First-principles data

CaSO4·2H2O gypsum was studied in DD-r2SCANH, where its lowest direct band-to-band transition energy minus band gap in DD-r2SCANH equals 0.01 eV. Within r2SCANh, Mn2TlAsTe (I4mm) is found to have a ΔEf of -0.51 eV per atom. Within HSE06, calcium beryllium tungsten oxide (Ca2BeWO6) (I4/m) is found to have a calculated direct band gap of 4.41 eV, a density of 5.90 g/cm³ and a formation energy with respect to competing phases of 196 meV/atom. sodium lithium aluminum fluoride (NaLi2AlF6) (P42/n) was studied in an optimally tuned hybrid, where its calculated VBM–CBM gap equals 14.07 eV. Within PBE0, vaterite LuBO3 (C2/c) is found to have a volume per atom of 10.5 Å^3/atom. In experiments on LuBO3 (R-3c), the volume is 11.31 Å³/atom (diffraction). Within r2SCAN+U, magnesium vanadium oxide (MgV2O4) (P1) is found to have a density of 4.23 g/cm³ and a formation energy with respect to competing phases of 38 meV/atom. In the lab, MgV2O4 (magnesiocoulsonite, spinel, Fd-3m) shows a density of 4.31 g/cm³ (natural mineral). cesium cobalt oxide (Cs3CoO4) (Pmma) was studied in r2SCAN+U, where its calculated direct band gap equals 1.03 eV. K4BaTe3 (I4/mcm) was studied in PBE, where its ΔEf equals -1.14 eV per atom. Within r2SCAN+rVV10, 1T-SiTe2 is found to have a ΔEf of 0.04 eV per atom. Within r2SCAN+rVV10, thallium copper manganese telluride (TlCuMn2Te4) (Imm2) is found to have a maximum atomic magnetic moment μ_max of 4.22 μB, a saturation magnetization of 0.46 T, an absolute spin polarisation at the Fermi level of 72 % and a lowest energy among non-FM spin configurations, referenced to FM of 14 meV per magnetic atom. the Th-Ni-Sn compound ThNiSn (Pnma) (without spin polarization) was studied in r2SCAN, where its volume per atom equals 21.9 Å^3/atom. When ThNiSn (F-43m) is measured, the volume is 23.35 Å³/atom (diffraction). cesium palladium iodide (Cs2PdI5) (P4/mmm) was studied in r2SCAN, where its volume per atom equals 46.7 Å^3/atom. the Sc-Pd-Sn compound ScPdSn (P-62c) was studied in r2SCAN, where its volume per atom equals 19.4 Å^3/atom. Within HSE06, LuIrTeO6 (P312) is found to have a calculated VBM–CBM gap of 2.97 eV. Within r2SCAN, TaW2B2C (Cmmm) is found to have a density of 15.03 g/cm³, a formation energy with respect to competing phases of 34 meV/atom, a cohesive energy of the solid of 7.77 eV per atom and a DOS(EF) of 0.29 per eV per atom. Within r2SCAN+U, lithium cobalt oxide (Li3Co5O8) (C2/m) is found to have a ΔEf of -1.49 eV per atom. Within r2SCAN, CaCuSF (P4/nmm) is found to have a volume per atom of 15.0 Å^3/atom. S2Br2 (Aea2) was studied in HSE06, where its calculated VBM–CBM gap equals 2.59 eV. Within PBE against the same mixture, BaAuO2Br (Ama2) (compare: mixture) is found to have an energy above the competing phase assemblage with the Perdew-Burke-Ernzerhof functional of 218 meV/atom. Within r2SCAN+rVV10, Na2Al2O(BO3)2 (P-3) is found to have a calculated direct band gap of 4.76 eV. MoRe2Te4 (P-1) was studied in PBE, where its ΔEf equals -0.18 eV per atom. Li2O (P2/m) was studied in r2SCANh, where its ΔEf equals -1.86 eV per atom. As measured, Li2O (fluorite type, Fm-3m) has a formation enthalpy of -2.058 eV/atom (298 K). Within r2SCAN, actinium copper oxide (AcCuO3) (Pm-3m) is found to have a ΔEf of -2.28 eV per atom. Within r2SCAN, molybdenum nickel copper phosphide (Mo2NiCuP4) (P-3m1) is found to have a volume per atom of 13.9 Å^3/atom.